1. rhombohedral As4Ga4HgSe [R3m, No. 160], point defect S_Se, 1 out of 4: r2SCAN meta-GGA calculated largest energy gap near the Fermi level 0.551 eV, calculated HOMO-LUMO gap 0.551 eV
2. tetragonal ordered Ge0.6Si0.4 [I-4m2, No. 119], point defect Sn_Si (site 1 of 2), 1 out of 20: DD-RSH-CAM+SOC calculated largest energy gap near the Fermi level 0.778 eV, calculated HOMO-LUMO gap 0.778 eV [measured: Ge0.6Si0.4 (alloy, amorphous): optical gap 1.41 eV (film, hydrogenated alloy)]
3. double perovskite barium zinc tungstate, point defect Ta_W, 1 out of 4: r2SCAN meta-GGA calculated largest energy gap near the Fermi level 3.237 eV, calculated HOMO-LUMO gap 0.000 eV
4. monoclinic Al2In3NP4 [Cm, No. 8], point defect Se_P (next to 1 Al and 3 In), 1 out of 12: r2SCAN meta-GGA calculated largest energy gap near the Fermi level 0.647 eV, calculated HOMO-LUMO gap 0.000 eV
5. tetragonal ordered AgGa0.5Al0.5Se2 [I-4, No. 82], point defect Zn_Al, 1 out of 4: DFT (PBEsol) calculated largest energy gap near the Fermi level 0.570 eV, calculated HOMO-LUMO gap 0.000 eV
6. NaLa2RuO6 [P21/c], Mg substituting for Na, 1 in 4: HSE06 hybrid DFT (remark: not the ground state; doubtful) calculated largest energy gap near the Fermi level 1.422 eV
7. TiVO4 [Pca21], Sb substituting for V, 1 in 8: PBE0 (remark: doubtful: the cells may differ in a second way, such as a distortion that only some of them made, so their differences needn't come from the stated change) calculated largest energy gap near the Fermi level 2.605 eV, calculated HOMO-LUMO gap 2.605 eV
8. tetragonal Mg2SiTe4 [I-42m, No. 121], point defect Si_Te×, calculated in a cell of 56 atoms: GW (G0W0@r²SCAN) calculated largest energy gap near the Fermi level 2.441 eV, calculated HOMO-LUMO gap 2.441 eV
9. tetragonal Cd4MnSe4Te [I-4, No. 82], point defect As_Te, 1 out of 4: r²SCAN+rVV10 calculated largest energy gap near the Fermi level 0.810 eV, calculated HOMO-LUMO gap 0.000 eV
10. KTlCl2 [R3m], Ba substituting for K, 1 in 7: HSE06 hybrid DFT calculated largest energy gap near the Fermi level 3.266 eV, calculated HOMO-LUMO gap 0.973 eV, M_tot per cell 1 μB, largest atomic spin magnetic moment 0.123 μB
11. fergusonite YNbO4 [C2/c], Ni substituting for Nb, 1 in 4: DFT (PBEsol) calculated largest energy gap near the Fermi level 1.732 eV, calculated HOMO-LUMO gap 0.155 eV [measured: undoped YNbO4 (monoclinic fergusonite, C2/c): band gap 4.55 eV (powder, UV-vis diffuse reflectance)]
12. copper(I) iodide, point defect v_I× in a sheet, calculated in a cell of 36 atoms: DFT-LDA (remark: doubtful: the moment doesn't fit the electron count, so bands are partly filled on this k-mesh) calculated largest energy gap near the Fermi level 1.220 eV, calculated HOMO-LUMO gap 0.000 eV